* aluminum indium selenide (AlIn2Se3) (P1), +2.4% uniaxial strain along [010]: HSE06+D3 computed E_g (direct) 1.620 eV, E_strained − E_unstrained 3.342 meV atom⁻¹, longitudinal stress in uniaxial tension (+) or compression (−) 1.571 GPa
* ordered Cd0.5Zn0.5S (P-4m2): GW (G0W0 from PBE) computed E_g (direct) 2.369 eV
* magnesium yttrium oxide (MgY2O4) (Cmce): MS1 computed E_g (direct) 4.645 eV
* Cs2NiBrCl5 (I4mm), -1.2% biaxial strain in the (001) plane: HSE06 computed E_g (direct) 1.871 eV, E_strained − E_unstrained 0.633 meV atom⁻¹, mean in-plane stress (negative in compression) -0.231 GPa
* Bi2Sb2STe5, sheet: HSE06 computed E_g (direct) 1.382 eV
* MgAl2Se2S2 (C2): PBEsol computed E_g (direct) 2.525 eV
* bismuth niobium oxide (Bi3NbO7) (C222_1): PBEsol computed E_g (direct) 2.097 eV
* C10H10Cl2CdN6O2 (P-1): HSE06+D3 computed E_g (direct) 3.961 eV
* Sn2BiScSe2S3 (Cm), +1.2% biaxial strain in the (001) plane: HSE06 computed E_g (direct) 1.134 eV
* In5AlP4As2 (P3m1), +3% biaxial strain in the (11-20) plane, other dimensions held: HSE06 computed E_g (direct) 0.545 eV, E_strained − E_unstrained 22.12 meV atom⁻¹, mean in-plane stress (negative in compression) 4.314 GPa
* ZrTeS4 (P2/m): MS0 computed E_g (direct) 1.272 eV
* 21H-SiC (P3m1), -2% biaxial strain in the (0001) plane: DD-r²SCANH computed E_g (direct) 4.077 eV; vs experiment: unstrained SiC (cubic, F-43m): smallest direct gap = 6.0 eV (300 K)
* ordered Mg0.2Zn0.8O (Immm), +2% biaxial strain in the (001) plane, other dimensions held: HSE06 computed E_g (direct) 2.835 eV; vs experiment: Mg0.2Zn0.8O (alloy, Fm-3m): smallest direct gap = 4.73 eV (film, abstract says band gap)
* BaMgSeSO8 (R3): r2SCAN computed E_g (direct) 5.009 eV
* CaLa2O4 (Fd-3m), on the lattice of CaY2O4: LDA computed E_g (direct) 3.458 eV
* ordered Sn0.5Si0.5N (Ima2): evGW0@PBEsol computed E_g (direct) 2.408 eV
* rock-salt YN (Fm-3m), -0.5% biaxial strain in the (111) plane: evGW0@r²SCAN computed E_g (direct) 1.320 eV; vs experiment: unstrained YN (Fm-3m): smallest direct gap = 1.45 eV (powder, optical absorption edge)
* orthorhombic antiperovskite Sr3SiO, +2.4% biaxial strain in the (001) plane, other dimensions held: HSE06 computed E_g (direct) 0.909 eV; vs experiment: unstrained Sr3SiO (Pnma): band gap = 0.84 eV (powder, diffuse reflectance)
* FrAg2CuS2 (C2/m): DD-RSH-CAM computed E_g (direct) 4.042 eV
* potassium cadmium titanium oxide (K2CdTiO4) (I-4): DD-r²SCANH computed E_g (direct) 6.580 eV
* Li8WSe3O16 (P2): evGW0@PBEsol computed E_g (direct) 5.474 eV, median of the optical transition energies 12.66 eV
* CoPS (P2_1/c): PBE0 computed E_g (direct) 2.439 eV, median of the optical transition energies 5.103 eV
* C7H8N4S (P2_1): DSH computed E_g (direct) 5.330 eV
* Zn3InAlSe6 (R3): B3LYP computed E_g (direct) 2.595 eV, median of the optical transition energies 6.619 eV